Calculations on SnRh2Ba (space group R-3m, #166) with SG4 yield a formation energy of -0.41 eV/atom.

Calculations on GaHf4P (space group I422, #97) with WC yield a density of states within about 0.2 eV of the Fermi level of 0.415 states/eV per atom.

With r2SCAN+SOC, we obtain for Pd2CuSn (space group I4/mmm) (-4.5% biaxial strain in the (010) plane, other dimensions held) a calculated band gap of 0.00 eV.

With GGA-PBEsol, we obtain for Cu2Sc2SeSTe2 (space group C2) a bulk modulus of 63 GPa.

Calculations on Rh7V (space group Fm-3m, #225) with r²SCAN (remark: without LO-TO splitting) yield a highest zone-center phonon of 260 cm-1.

With r2SCAN+SOC, we obtain for PtCuRu2O8 (space group Immm, #71) (biaxially strained by -0.5% in the (100) plane) a volume of 10.3 Å³/atom.

With r²SCAN, we obtain for ordered Ga0.75Al0.25As0.75Sb0.25 (space group Amm2, #38) an electron effective mass of 0.10 m_e.

Calculations on Au2NiF8 (space group C2/m, #12) with BEEF-vdW yield a largest spin moment on one atom of 1.668 μB.

With HISS, we obtain for ordered In0.5Al0.5P0.75Sb0.25 (space group R3m, #160) a lowest optical phonon at the zone centre (negative if imaginary) of 48.72 cm⁻¹.

With r2SCAN+D3(BJ)-ATM, we obtain for PtTiSe4 (space group P-3m1, #164) a formation energy of -0.87 eV/atom.

With HSE, we obtain for ZnBa2SeO6 (space group Fm-3m, #225) a volume of 12.6 Å³/atom.

With M08-HX, we obtain for MgCaSrS3 (space group C2/c, #15) a calculated smallest direct gap of 6.144 eV.

In experiments on AlLiGe (F-43m), a = 5.978 Å (293 K, diffraction). With r²SCAN, we obtain for half-Heusler AlLiGe a density of 3.342 g/cm³, a mean distance to the nearest neighbour of 2.581 Å, a lattice constant a of 5.961 Å and a mean distance from the Ge site to its 8 nearest neighbours of 2.581 Å.

With GGA-PBEsol, we obtain for Al2SiTe (space group I-42d) (remark: doubtful) a mean electronic relative permittivity of 11.32 and a long-wavelength refractive index (mean over directions) of 3.364.

With rVV10, we obtain for MgSn3O4 (space group Amm2, #38) an electron effective mass of 0.34 m_e.

Calculations on ZrPd2Ga (space group Fm-3m) with GGA-PBEsol yield a lowest optical phonon at the zone centre (negative if imaginary) of 76.24 cm⁻¹.

With MS0, we obtain for W3Ru (space group Pm-3m) a formation energy of 0.26 eV/atom.

With PET-MAD-S 1.6 (machine-learned potential), we obtain for AgLa2Y (space group I-4m2) (on the lattice of MgLa2Y) (remark: without LO-TO splitting) a highest zone-center phonon of 112 cm-1.

Calculations on Na2ThBrCl5 (space group Cm) with rVV10 yield a volume of 29.1 Å³/atom.

With GGA-PBEsol, we obtain for AlCu2Au (space group Pmmm, #47) (fixed AuCu2Zn cell) a calculated band gap of 0.00 eV.

With r2SCAN+rVV10, we obtain for Ag3Ir2 (space group R-3m, #166) a density of states within about 0.2 eV of the Fermi level of 0.819 states/eV per atom.

Calculations on HgZn4S5 (space group I-4m2) with PET-MAD-S 1.6+D3(BJ) (machine-learned potential) yield a bulk modulus of 73 GPa.

With HSE, we obtain for AlNb (space group Fd-3m, #227) (remark: without LO-TO splitting) a highest zone-center phonon of 307 cm-1.

With GGA-PBEsol, we obtain for CaAu2AgZn2 (space group P-3m1) a calculated band gap of 0.00 eV.